Computed values

| Compound | Symmetry | System | Theory | Remark | Result | observed |
|---|---|---|---|---|---|---|
| TiZrAl₄O₁₀ | #38 | - | r²SCAN | - | avg. distance from Zr to its 6 NNs 2.093 Å | - |
| MoO3-II | P21/m | - | HSE06@PBE | - | calculated band gap 3.3 eV | MoO3 (orthorhombic layered, Pnma): band gap 3.0 eV |
| PbSiGe₂ | #31 | (100) slab, 4.2 Å slab | MACE-MPA-0 (machine-learned potential) | - | surface formation energy 0.4 J/m^2 | - |
| zinc-blende GaAs | F-43m | (110) surface, 14.1 Å film | RPBE | - | E_vac − E_CBM 4.0 eV | electron affinity 4.07 eV (single crystal, (110) face, photoelectric threshold minus gap) |
| Sc₅GaN₆ | #187 | point defect V_Sc× (site 3 of 3), cell size N_atoms = 36 | GGA-PBEsol | doubtful: the moment doesn't fit the electron count, so bands are partly filled on this k-mesh | calculated largest spacing between adjacent energy levels near the Fermi level 1.341 eV; calculated E_LUMO − E_HOMO 0.000 eV | - |
| Zr₂La₂O₇ pyrochlore | - | - | GGA-PBEsol | - | calculated band gap 3.9 eV | - |
| Al₂Si₂O₇ | - | (001) thin film, slab thickness of about 9 Å, indexed in the ordered cell, Al atoms nearest the surface replaced with Sc | HSE | - | VBM depth below vacuum 4.4 eV | - |
| As₂SSeBr₂ | #11 | - | PBE+D3(BJ) | - | a-axis length 8.123 Å; b 3.733 Å; cell parameter along the c axis 9.678 Å; mass per unit volume 4.761 g/cm^3; average nearest-neighbor distance ⟨dNN⟩ 2.518 Å; β (conventional cell) 90.98 degrees | - |
| t-ZrO₂ | - | (100) slab, 5.4 Å slab | GGA-PBE | - | VBM depth below vacuum 4.7 eV | - |
| TaNbCN | Pm | - | GGA-PBEsol | - | a-axis length 4.414 Å; b 4.420 Å; cell parameter along the c axis 6.961 Å | - |
| GaAl₂InO₆ | #146 | - | MACE-MPA-0 (machine-learned potential) | - | second-order elastic constant C44 89.42 GPa; highest zone-center phonon frequency of the computed cell 671.5 cm-1; E_mix (ref. InGa₃O₆ and InAl₃O₆, both R3) 0.558 meV per atom; ν (Hill average) 0.281; longitudinal acoustic velocity (polycrystalline average) 7.618 km/s; aggregate shear-wave velocity VS 4.203 km/s | - |
| Sn₂Cu₅Ag | #25 | point defect V_Sn× (site 1 of 2), cell size N_atoms = 32 | r²SCAN | - | density of states N(E) averaged over approximately EF ± 0.4 eV 0.273 states/eV per atom | - |
| Ta₂O₅ | #65 | (010) slab, 13.1 Å slab | GGA-PBE | - | VBM depth below vacuum 5.6 eV | - |
| MgZnTe2 | P3m1 | (11-20) surface, 11.2 Å film | r2SCAN+rVV10 | doubtful: it includes the strain energy of another functional's geometry | surface formation energy 0.4 J/m^2 | - |
| Mn2Sb | P4/nmm | (100) surface, 7.7 Å film | GGA-PBEsol | not the ground state | average nearest-neighbor distance ⟨dNN⟩ 2.585 Å; vertical distance between the film's topmost and bottommost nuclei 6.481 Å; minimum distance between any two atoms 2.558 Å | - |
| wurtzite CdSe | - | (10-10) slab, 14.9 Å slab | GGA-PBEsol | - | calculated direct band gap 1.005 eV | bulk CdSe (α, P63mc): band gap 1.74 eV (298 K) |
| WNbS₂Se₂ | #187 | - | GFN1-xTB (tight binding) | - | bulk modulus K 50 GPa | - |
| Al₄PAsSb₂ | #8 | (010) slab, 4.1 Å slab | r²SCAN | - | surface formation energy 0.6 J/m^2 | - |
| HfTi₂CN₂ | #44 | - | PET-OMat-S (machine-learned potential) | - | Hill shear modulus 162.5 GPa; modulus of elasticity (Hill average) 401.1 GPa; ν (Hill average) 0.234; longitudinal acoustic velocity (polycrystalline average) 7.559 km/s; aggregate shear-wave velocity VS 4.455 km/s; Debye temperature derived from elastic moduli 668.6 K | - |
| RbCsGeF₆ | #216 | (110) slab, 12.7 Å slab | HSE06@PBE | - | calculated band gap 8.1 eV | - |
| half-Heusler MnNiSb | - | (110) slab, 10.3 Å slab | r²SCAN | - | density of states N(E) averaged over approximately EF ± 0.2 eV 0.365 states/eV per atom; spin polarization P close to the Fermi level 44.41 %; maximum spin magnetic moment on a single atom 4.036 Bohr magnetons | - |
| ordered In₀.₅Ga₀.₅N | #160 | (11-20) slab, 6.8 Å slab | GGA-PBE | - | surface formation energy 1.2 J/m^2 | - |
| GaS | #187 | nanosheet, layer count 3 | PBE+D4 | - | E_vac − E_CBM 3.9 eV | - |
| TiO₂ | #152 | point defect Nb_Ti, 1 of 9 replaced | GGA-PBEsol | - | substitutional energy 2.0 eV | - |
| hexagonal La₂O₂S | - | (11-20) slab, 6.1 Å slab | PBE+D3 | - | VBM depth below vacuum 3.9 eV | - |
| LiInO | #123 | point defect In_Li×, 24-atom supercell, referenced to the pure elements | GGA-PBEsol | - | formation energy E_f 1.4 eV | - |
| SnTiBa₂O₆ | #99 | point defect Bi_Sn, 1 of 4 replaced | GGA-PBEsol | - | calculated largest spacing between adjacent energy levels near the Fermi level 1.353 eV; calculated E_LUMO − E_HOMO 0.000 eV | - |
| VOCl | Pmmn | Se substituting for Cl, under +1.5% of biaxial strain in the (001) plane, 12.5% Se | rVV10 | - | total spin magnetic moment of the cell 15 Bohr magnetons; maximum spin magnetic moment on a single atom 1.550 Bohr magnetons | - |
| ZnBi₂S₄ | #122 | - | PBE+D3(BJ) | doubtful | electron effective mass 0.39 m₀ | - |
| Sr2LaTaAs4 | C2/m | (100) surface, 14.3 Å film | r²SCAN | doubtful: it includes the strain energy of another functional's geometry | surface formation energy 1.2 J/m^2 | - |
| InAl₅N₆ | #157 | (10-10) slab, 4.8 Å slab | PET-MAD-S 1.6 (machine-learned potential) | - | surface formation energy 2.4 J/m^2 | - |
| ordered Sc₀.₇₅In₀.₂₅N | #123 | (110) slab, 9.1 Å slab | GGA-PBE | - | VBM depth below vacuum 3.9 eV | - |